Pd5Cu3 [#123], +0.75% shear, axes [100] and [001] / DFT-HSE06 / electronic density of states near the Fermi level (within about 0.2 eV): 0.413 states/eV per atom / strain energy per atom: 0.209 meV per atom / shearing stress (τ): 0.648 GPa
BaB2O4 [#161] / M11 / calculated bandgap energy: 11.7 eV [measured: band gap = 6.24 eV (β, single crystal, 298 K, indirect, optical absorption edge)]
PrScSb [#139] / DFT-PBEsol / crystallographic density D_x: 6.401 g/cm^3 / mean NN distance: 3.086 Å / cell parameter a: 4.401 Å / average distance from the Pr site to its 5 nearest neighbors: 3.234 Å
Sc3Ga2Al3P8 [#35] / DFT-PBEsol / heat of formation: -0.6 eV per atom
ordered Hf0.25Zr0.75S0.25Te1.75 [#156], under an applied pressure of 3 GPa / r2SCAN+D3(BJ) / electronic density of states near the Fermi level (within about 0.4 eV): 0.279 states/eV per atom
SeO2 [#26], -0.75% (100) biaxial strain / HSE06+D3 (remark: doubtful: two programs disagree under rev-vdW-DF2) / d_min(O–first shell): 1.618 Å
Ti4CN [#65], using the Hf4CN cell parameters / optB88-vdW / electronic density of states near the Fermi level (within about 0.2 eV): 0.768 states/eV per atom
PtPd8 [#139] / PET-OMAD-S (machine-learned potential) / VRH shear modulus G: 40.26 GPa / polycrystalline Young's modulus (Hill): 113.6 GPa / elastic constant C11: 285.8 GPa / elastic constant C12: 152.4 GPa / elastic constant C13: 201.3 GPa / elastic constant C33: 235.4 GPa
RbMgAgTe2 [I-4m2] / WC / calculated lowest direct band-gap energy E_dir: 1.509 eV
BiSeI [P21/m] / rev-vdW-DF2 / optical absorption threshold at 10 per micron: 2.001 eV / optical reflectance for 589 nm light: 42.29 % / refractive index at a wavelength of 589 nm: 4.632 / imaginary refractive index (589 nm): 0.621 / refractive index at a wavelength of 193 nm: 0.898 / imaginary refractive index (193 nm): 0.912
NaHSe [P21/m], +0.75% shear strain between [001] and [010] / GLLB-SC / calculated bandgap energy: 5.0 eV
TaNb2Mo4 [#160] / DFT-r2SCAN / cell parameter a: 3.052 Å / cell parameter along the c axis: 44.46 Å / crystallographic density D_x: 10.42 g/cm^3 / mean NN distance: 2.703 Å
VPt3 [Pm-3m] / SevenNet-0 (machine-learned potential) / mean atomic volume: 15 A^3/atom [measured: volume = 14.59 Å³/atom (diffraction)]
2H-CuAlO2, +0.5% (10-10) biaxial strain / SevenNet-0 (machine-learned potential) / strain energy per atom: 0.701 meV per atom / direction-averaged in-plane stress σ_ip (positive for tension): 2.174 GPa
SrAlBr6 [Fm-3m] / MACE-MPA-0 (machine-learned potential) / bulk modulus B: 18 GPa
Nb4O5 [#87] / MACE-MPA-0 (machine-learned potential) / elastic constant C44: 32.43 GPa / polycrystalline Poisson's ratio ν (Hill average): 0.424 / speed of sound (longitudinal, polycrystalline): 5.660 km s⁻¹ / v_t (polycrystal): 2.053 km s⁻¹ / θ_D from the mean sound velocity: 309.2 K
ordered GeSe0.5Te0.5 [#31], +1.2% (010) biaxial strain / r2SCAN+rVV10 / average electron effective mass: 0.31 mₑ
AuCuZn2 [#59], -0.8% (001) biaxial strain / PET-OMat-S (machine-learned potential) / lowest ω_opt(Γ) (< 0 if imaginary): 60.72 cm⁻¹
Sr4Hf3TiO11 [#6] / r2SCAN+rVV10 / electronic density of states near the Fermi level (within about 0.4 eV): 0.152 states/eV per atom
BaScAgSe3 [#11], +1.6% (001) biaxial strain / TASK / calculated bandgap energy: 1.5 eV
KMgIrCl6 [#149] / DFT-HSE06 / calculated bandgap energy: 3.9 eV
CdSr2MoO5 [#71] / SevenNet-0 (machine-learned potential) (remark: doubtful: it relaxed to a cell whose proportions differ from the given one's by over 8%) / mean atomic volume: 16 A^3/atom
Mg4Ni3In [#123] / DFT (LDA) (remark: doubtful: it includes the strain energy of another functional's geometry) / heat of formation: -0.1 eV per atom
Zr2Pd2InAs [I-42d] / DFT-PBEsol (remark: doubtful) / average electron effective mass: 0.49 mₑ
C8H26Al2N4 [#2] / mTASK / calculated bandgap energy: 7.3 eV
YIr2In [#194], +3% [1-100] uniaxial strain / DFT-r2SCAN (remark: doubtful: the average over energy may be far from the value at the Fermi level itself, and can even change the other way) / electronic density of states near the Fermi level (within about 0.2 eV): 0.973 states/eV per atom
MgTl2SiTeSe3 [#8] / AK13 / calculated bandgap energy: 1.4 eV
ordered Sr0.8Ba0.2S [#139] / WC / bulk modulus B: 54 GPa
CoPd4In [#65] / PET-OMat-S (machine-learned potential) / VRH shear modulus G: 44.34 GPa / polycrystalline Young's modulus (Hill): 120.4 GPa / polycrystalline Poisson's ratio ν (Hill average): 0.358 / speed of sound (longitudinal, polycrystalline): 4.320 km s⁻¹ / v_t (polycrystal): 2.033 km s⁻¹ / θ_D from the mean sound velocity: 273.4 K
Zn2Gd [Fd-3m], +2% uniaxial strain along [110] / DFT-r2SCAN / calculated bandgap energy: 0.0 eV
TaIr2Co [#40] / DFT-PBEsol / lowest ω_opt(Γ) (< 0 if imaginary): 94.96 cm⁻¹
BiTeCl, sheet / DFT-PBEsol (remark: doubtful) / ionization energy: 5.9 eV